{"compound": "AlB2-type NbB2", "space_group": "P6/mmm", "method": "r²SCAN, from the optical spectrum", "plasma energy of the free electrons [eV]": 8.66}
{"compound": "CsP2", "space_group": "P21/m", "method": "r²SCAN+rVV10", "spin polarisation of the current, negative for the minority spin [%]": 0.0, "root-mean-square Fermi velocity [10⁵ m/s]": 4.85, "lowest plasma frequency of any direction [eV]": 0.22, "resistivity times mean free path [10⁻¹⁶ Ω m²]": 74.5, "resistivity times mean free path, along the best axis [10⁻¹⁶ Ω m²]": 25.9, "highest plasma frequency [eV]": 3.24}
{"compound": "Y2Mo3Sn4", "space_group": "Immm", "method": "r2SCAN", "density [g/cm³]": 7.59, "energy above competing phases [meV/atom]": 34, "cohesive energy [eV/atom]": 4.63, "states at Fermi level [per eV per atom]": 0.45}
{"compound": "SrAuGeH", "space_group": "P3m1", "method": "linear response in PBEsol", "electron-phonon coupling λ": 0.38}
{"compound": "Ruddlesden-Popper barium orthoplumbate", "space_group": "I4/mmm", "method": "HSE06", "calculated least direct gap [eV]": 3.11, "calculated band gap with spin-orbit coupling [eV]": 2.42, "experimental value": "band gap = 1.45 eV (powder, diffuse reflectance)"}
{"compound": "ZnGeAsP", "space_group": "Cc", "method": "r2SCAN", "electronic permittivity by r2SCAN": 11.82}
{"compound": "SrHgTl2", "space_group": "Cmcm", "method": "r²SCAN, from the optical spectrum", "plasma energy of the free electrons [eV]": 4.68}
{"compound": "PbS3", "space_group": "P-421m", "method": "r²SCAN+rVV10", "energy of formation [eV/atom]": -0.25}
{"compound": "β-gallium sesquiselenide", "method": "r²SCAN+D4", "calculated band gap [eV]": 1.66, "experimental value": "band gap = 2.04 eV (β, 77 K, indirect, electroabsorption)"}
{"compound": "GeF3", "space_group": "P21/c", "method": "r2SCAN", "electronic permittivity by r2SCAN": 2.40}
{"compound": "CaHfN2", "space_group": "P4/nmm", "system": "spin polarization neglected", "method": "r2SCAN", "volume [Å³/atom]": 15.7}
{"compound": "Rb2Te3", "space_group": "Cmc21", "method": "HSE06", "calculated least direct gap [eV]": 1.27}